In experiments on Cu3Se2 (P-421m), the volume is 17.54 Å³/atom (diffraction). With PET-MAD-S 1.6 (machine-learned potential), we obtain for umangite (Cu3Se2) a volume per atom of 17.3 Å³/atom. Calculations on ScGe2SbTe5 [P3m1] with rev-vdW-DF2 yield a volume per atom of 29.1 Å³/atom.